Computed values

Calculations on tetragonal Ir-Pt-Ni compound IrPt4Ni5(101) (P4/mmm) (10.6 Å film) with HSE06 (remark: doubtful) yield a WF of 4.49 eV. Calculations on a Ta atom occupying a W lattice site (Ta_{W}) (next to 6 Te) in trigonal W2STe3 (P-3m1) (1 in 12) with B3PW91 (remark: doubtful) yield a net magnetic moment of the simulation cell (spin only) of 0.500 μ_B and a maximum site-projected spin moment of 0.058 μ_B. With r²SCAN, we obtain for a (11-20) slab of rhombohedral SrSnO3 (strontium stannate) (R-3c) (5.8 Å film) a conduction band minimum below the vacuum level of 3.44 eV. Calculations on a S atom occupying a Te lattice site (S_{Te}) (site 2 of 3) in trigonal platinum palladium telluride PtPd2Te6 (P-3m1) (1 in 24) with r2SCAN+SOC yield a density of states within about 0.4 eV of the Fermi energy of 0.446 states/eV per atom. With GGA-PBEsol, we obtain for Y substituting for U in UCu2Ge2 (I4/mmm) (1 in 5) a lattice constant a of 3.985 Å, a unit cell dimension c of 10.23 Å, an average distance from the dopant site to its 16 nearest neighbors of 3.154 Å and a relative change in mean atomic volume of 0.174 %. With HSE06, we obtain for a Cu atom occupying a Ni lattice site (Cu_{Ni}) in cubic Yb-Ni-Cd compound YbNi4Cd (F-43m) (1 in 16) (remark: doubtful: it includes the strain energy of another functional's geometry) an energy of substitution of -0.22 eV. With r²SCAN, we obtain for TaCu5 (P4/mmm) a lattice constant a of 2.731 Å, a unit cell dimension c of 10.14 Å, a density ρ of 10.95 g/cm³, an average nearest-neighbor distance of 2.523 Å and a minimum interatomic distance of 2.479 Å. With GGA-PBEsol, we obtain for the (10-10) surface of Mn5Rh (P-62m) (3.8 Å film) (remark: doubtful: the cells may differ in a second way, such as a distortion that only some of them made, so their differences needn't come from the stated change) a magnetic moment of 2.68 Bohr magnetons per atom. With r2SCAN+D3(BJ)-ATM, we obtain for a sheet of monoclinic Ga4SeS3 (C2/m) (2 layers) a calculated band gap of 2.38 eV. Calculations on tetragonal scandium manganese rhodium boride Sc2MnRh5B2 (P4/mbm) with r²SCAN (remark: not the ground state) yield a lattice constant a of 9.321 Å and a unit cell dimension c of 3.052 Å. Experiment gives it a = 9.371, c = 3.059 Å (diffraction). Calculations on the (010) surface of LiCNS (Pnma) (3.6 Å film) with r²SCAN yield an E_surf of 0.10 J/m². Calculations on monoclinic SnGeBi2Se5(010) (Cm) (8.7 Å film) with LDA yield a conduction band minimum below the vacuum level of 4.61 eV. With r²SCAN, we obtain for a neutral H interstitial (H_{i}) in tetragonal La-Au-Zn-Ga compound La2Au3ZnGa4 (P-4m2) (30-atom cell, from the pure elements) an E_form of -0.03 eV. Calculations on a (110) film of Sc-Hf-Ga compound Sc2HfGa (about 9 Å thick (on the ordered crystal's own axes), with Pb for the outermost Ga) with vdW-DF3-opt2 yield a density of states within about 0.2 eV of the Fermi energy of 1.091 states/eV per atom. With HSE06+D3(BJ), we obtain for a neutral Ga interstitial in InGa7Se4S4 (Pm) (32-atom cell) a calculated largest gap near EF of 1.692 eV and a calculated energy gap between occupied and unoccupied states of 0.000 eV. Calculations on a neutral vacant As site (Vac_{As}) in rhombohedral Al5PAsSb3 (R3m) (40-atom cell) with HSE06 yield a calculated energy gap between occupied and unoccupied states of 0.000 eV. With GGA-PBEsol, we obtain for trigonal Co-Ag-Cu compound CoAg2Cu3(10-10) (P-3m1) (6.9 Å film) a WF of 4.56 eV. With HSE06, we obtain for rhombohedral potassium sodium mercury arsenide K2Na2HgAs2(11-20) (R-3m) (10.6 Å film) an E_surf of 0.26 J/m². Calculations on Bi substituting for Zn (site 3 of 7) in MgZn7S7Te (P1) (1 in 14) with r²SCAN yield a lattice constant a of 3.903 Å, a cell length b of 7.662 Å, a unit cell dimension c of 12.15 Å, an average distance from the dopant site to its 4 nearest neighbors of 2.855 Å and a relative change in mean atomic volume of 2.866 %. Calculations on rhombohedral cadmium zinc telluride CdZnTe2 (R3m) with r²SCAN yield a calculated largest gap near EF of 1.322 eV and a calculated energy gap between occupied and unoccupied states of 1.322 eV. With GGA-PBEsol, we obtain for neutral antisite Co on the Ni sublattice (Co_{Ni}) in tetragonal Co-Pt-Ni compound Co2PtNi (P4/mmm) (32-atom cell) a density of states within about 0.4 eV of the Fermi energy of 1.151 states/eV per atom, a spin polarization near the Fermi level of -57.86 %, a net magnetic moment of the simulation cell (spin only) of 37.93 μ_B and a maximum site-projected spin moment of 1.802 μ_B. With rVV10, we obtain for hexagonal vanadium tantalum molybdenum sulfide V2TaMoS8 (P-6m2) a lattice constant a of 3.257 Å and a unit cell dimension c of 24.40 Å. Calculations on a sheet of monoclinic HfSSe (C2/m) (1 layer) with r²SCAN yield a valence band maximum below the vacuum level of 6.12 eV. Calculations on a (11-20) slab of rhombohedral AgAlS2 (silver aluminum sulfide) (R-3m) (12.3 Å film) with r2SCAN+D3(BJ) yield an E_surf of 0.71 J/m².